[DFT-PBEsol] CSi5 in P-6m2, no. 187, -0.5% biaxial strain in the (0001) plane: cell volume per atom = 16.4 Å³ per atom
[PET-MAD-S 1.6 (machine-learned potential)] InN4Sc3 in Pmm2, no. 25: cell volume per atom = 13.7 Å³ per atom
[GFN1-xTB (tight binding)] rhombohedral bismuth(III) selenide in R-3m, no. 166: cell volume per atom = 25.7 Å³ per atom; vs expt.: volume = 28.38 Å³/atom (diffraction)
[PW91] SiTa in I-4m2, no. 119: cell volume per atom = 17.0 Å³ per atom
[MACE-MPA-0 (machine-learned potential)] Sr2Te6TiV in P-3m1, no. 164: cell volume per atom = 30.9 Å³ per atom
[DFT-PBEsol] AgCo2Cu3 in Pm, no. 6: cell volume per atom = 12.0 Å³ per atom
[DFT-PBE] CrMnO6Sr2 in P4/mmm, no. 123: cell volume per atom = 11.4 Å³ per atom
[DFT-PBE] HfMoN2 in P-6m2, +1% biaxial strain in the (0001) plane: cell volume per atom = 11.0 Å³ per atom